DFT results

wurtsalt ZnZrN2 | optB86b-vdW | calculated energy gap 2.10 eV
YGaO3 (space group R-3c) | HSE06 | E_f -2.78 eV per atom
tungsten mononitride (space group Cm) | r2SCAN | electron-phonon coupling constant λ 0.145 | average distance an electron travels between collisions at 300 K 17.89 nm
CaAu2 (space group Imma), on the lattice of CaZn2 | HSE06 | D(E) averaged from about 0.2 eV below to about 0.2 eV above EF 0.315 states/eV per atom
InAl3P4 (indium aluminum phosphide) (space group R3m) | GW (G0W0 from PBEsol) | calculated lowest direct band-gap energy E_dir 2.740 eV
MgCu2SnSSe3 (space group Cm) | PBEsol | bulk modulus B0 64 GPa
WRu2Ni (space group I4/mmm) | OFR2 | D(E) averaged from about 0.2 eV below to about 0.2 eV above EF 1.073 states/eV per atom | average Fermi velocity 3.916 10⁵ m/s
Cu2InAlS4 (copper indium aluminum sulfide) (space group I-42m) | r2SCAN+D3(BJ)-ATM | frequency of the lowest Γ-point optical mode (negative values denote imaginary frequencies) 72.83 cm^-1
Ge5Si3 (space group Pm), +3.6% biaxial strain in the (001) plane | r2SCAN+rVV10 | E_strain 32.36 meV/atom | ⟨σ∥⟩ (tension positive) 6.282 GPa
Cs5AuBr4 (cesium gold bromide) (space group I4/mmm) | PET-OMat-S (machine-learned potential) | frequency of the lowest Γ-point optical mode (negative values denote imaginary frequencies) 13.85 cm^-1
intermetallic MgZrFe4 (space group F-43m) | MACE-MPA-0 (machine-learned potential) | E_f -0.15 eV per atom
As2O2Te (space group I4/mmm) | r2SCAN | cell volume per atom 15.9 A^3/atom
Ga3P2As (space group Pmn21) | PBEsol | polycrystalline shear wave velocity 3.295 km/s | θD^el 395.0 K
lithium hydride (space group R3m), -3% biaxial strain in the (0001) plane | PET-MAD-S 1.6 (machine-learned potential) | cell volume per atom 7.6 A^3/atom [experiment: unstrained LiH (Fm-3m): volume 8.16 Å³/atom (diffraction)]
Na2YSbTe4 (space group P2/m) | r2SCAN+D3(BJ)-ATM | one-third of the trace of the high-frequency dielectric tensor 9.462 | isotropically averaged refractive index n(λ → ∞) 3.076
Hf2Sn2O (hafnium tin oxide) (space group P4/mmm) | AM05 | cell volume per atom 19.0 A^3/atom
intermetallic HfIr2Ga (space group I4/mmm), -1.6% biaxial strain in the (001) plane | PBEsol | D(E) averaged from about 0.2 eV below to about 0.2 eV above EF 0.274 states/eV per atom | average Fermi velocity 8.098 10⁵ m/s | E_strain 8.020 meV/atom | ⟨σ∥⟩ (tension positive) -5.023 GPa
cubic CABB, +1.5% biaxial strain in the (001) plane, other dimensions held | M11 | calculated energy gap 6.82 eV [experiment: unstrained Cs2AgBiBr6 (Fm-3m): band gap 2.02 eV]
Cd3Al3Bi3SeS2 (space group Cm) | r2SCAN (remark: without LO-TO splitting) | highest Γ-point phonon frequency 396 cm^-1
Ti2CO (space group R3m) | revTPSS | D(E) averaged from about 0.2 eV below to about 0.2 eV above EF 0.212 states/eV per atom | average Fermi velocity 2.849 10⁵ m/s
cubic potassium cesium antimonide, -1% biaxial strain in the (001) plane | BEEF-vdW | E_strain 0.556 meV/atom | ⟨σ∥⟩ (tension positive) -0.194 GPa
Cs2MgH4 (cesium magnesium hydride) (space group I4/mmm), -2.4% biaxial strain in the (100) plane | PBEsol+D3 | E_strain 3.200 meV/atom | ⟨σ∥⟩ (tension positive) -1.265 GPa
CuBrCl (space group P21/m) | rVV10+SOC (remark: doubtful) | magnetization M 0.08 μB per atom
intermetallic SrMg2Sn2 (space group I4/mmm), -1.2% uniaxial strain along [110] | r2SCAN | avg. transverse strain εT 0.372 %
Sr3Sc2O6 (strontium scandium oxide) (space group I4/mmm) | r2SCAN+rVV10 | E_f -3.44 eV per atom
CaPtNiSi2 (calcium platinum nickel silicide) (space group I-4m2) | r2SCAN (remark: without LO-TO splitting) | highest Γ-point phonon frequency 390 cm^-1
Li4CuNBrCl (space group Imm2), +0.5% biaxial strain in the (010) plane | PBEsol (remark: without LO-TO splitting) | highest Γ-point phonon frequency 764 cm^-1
RbYS2 (rubidium yttrium sulfide) (space group P63/mmc) | PBEsol | cell volume per atom 26.4 A^3/atom [experiment: RbYS2 (R-3m): volume 26.95 Å³/atom (302 K, diffraction)]
ZrHfNbN3 (zirconium hafnium niobium nitride) (space group P3m1) | HSE12s | cell volume per atom 11.2 A^3/atom
intermetallic TiRu2In (space group Fm-3m) | PET-OMat-S (machine-learned potential) | bulk modulus B0 186 GPa
strontium hafnate (space group Imma) | r2SCAN+D3(BJ)-ATM | calculated energy gap 4.64 eV [experiment: SrHfO3 (cubic perovskite, Pm-3m): band gap 6.1 eV]
SrRh2As2 (strontium rhodium arsenide) (space group I4/mmm), +3.6% uniaxial strain along [001] | PBEsol (remark: without LO-TO splitting) | highest Γ-point phonon frequency 257 cm^-1